Calculated properties

tetragonal Mo2B (I4/mcm), +1% biaxial strain in the (001) plane, other dimensions held | PBEsol | density of states N(E) averaged over approximately E_F ± 0.2 eV 0.721 states/eV per atom | strain-induced change in total energy 5.143 meV atom⁻¹ | mean biaxial stress (tension positive) 6.782 GPa
monoclinic Sn₂SSe₃ (C2/m), 39% unlike-species pairs, C2/m ordering | r²SCAN+D3(BJ) | V/N 32.1 Å3/atom
rhombohedral Ti (R3̄m) | r²SCAN-L | V/N 17.3 Å3/atom [experimental value: Ti (P63/mmc): volume 17.64 Å³/atom (diffraction)]
monoclinic Sr₂Pb₂Mg₂P₂BiSb (Cm) | PET-MAD-S 1.6 (machine-learned potential) | Hill-averaged shear modulus G_H 19.55 GPa | VRH-averaged elastic modulus E 48.89 GPa | isotropic Poisson ratio (VRH) 0.250 | isotropic aggregate V_P 3.162 km s⁻¹ | transverse elastic wave velocity in the polycrystal 1.825 km s⁻¹ | Debye temperature Θ_D from the average sound velocity 196.0 K